Computed values

the (11-20) NiPdCo surface [P3m1, trigonal] (6.6 Å thick film) was studied in r2SCAN (remark: doubtful: it includes the strain energy of another functional's geometry), where its surface energy equals 1.82 J/m^2.

α-TeO2 was studied in PBE, where its lattice parameter a equals 4.976 angstrom and its lattice constant c equals 7.627 angstrom. When it is measured, a = 4.809, c = 7.61 Å (powder X-ray diffraction).

Within r2SCAN, In2AlScO6 [R3, rhombohedral] (remark: doubtful: it includes the strain energy of another functional's geometry) is found to have an E_form of -2.69 eV/atom.

the (11-20) GeSiCSn surface [P3m1, trigonal] (3.7 Å thick film) was studied in PBE+D3 (remark: doubtful: it includes the strain energy of another functional's geometry), where its surface energy equals 0.94 J/m^2.